| formula | space group | system | theory | magnetization M [μB per atom] | expt. |
|---|---|---|---|---|---|
| cubic CoGaNbRu | F-43m | - | HSE06 | 0.25 | - |
| tetragonal CrO6Sn2 | P42/mnm | uniaxial strain ε = -0.8% along [110] | v2-sregTM | 0.22 | - |
| orthorhombic Cu3Ti2 | Cmcm | - | mBEEF | 0.30 | - |
| orthorhombic B4Mn2W | Immm | (010) in-plane biaxial strain of +3% | PBEsol | 0.49 | - |
| orthorhombic AsCrSe | Pca21 | up-down-up-down spin configuration | HLE17 | 0.00 | - |
| tetragonal H4MnRb2 | I4/mmm | constrained to the Rb2MgH4 lattice | HSE06 | 0.71 | - |
| monoclinic K2NiO4Pb | P2/m | FM spin arrangement | r2SCAN | 0.25 | - |
| tetragonal CoGeRh2 | I4/mmm | constrained to the Rh2CoPb lattice | PBEsol | 0.60 | - |
| D019 InNi3 | - | -2.4% strain along the [0001] axis, no transverse cell relaxation | r2SCAN | 0.20 | - |
| tetragonal FePt4Zn | P4/mmm | (001) in-plane biaxial strain of -1.5% | SCAN+rVV10 | 0.62 | - |
| MnCo2Si | Fm-3m | on the lattice of MnRh2Si | PBEsol+SOC | 1.25 | unstrained MnCo2Si (Fm-3m): saturation moment per atom = 1.27 μB |
| L10 FePt | P4/mmm | at 8 GPa | PBEsol | 1.57 | FePt (P4/mmm) at ambient pressure: net moment = 1.7 μB/atom |
| orthorhombic Ir5MnNb2 | Amm2 | - | PBEsol | 0.25 | - |
| tetragonal AlCo2Fe | P4/mmm | - | r2SCAN | 1.25 | AlCo2Fe (L2_1, Fm-3m): saturation moment per atom = 1.32 μB (4 K) |
| tetragonal Fe2MnNi5Pt2 | P4mm | - | r²SCAN+rVV10 | 1.37 | - |
| beta-O | R-3m | at 0.5 GPa | LDA | 1.00 | - |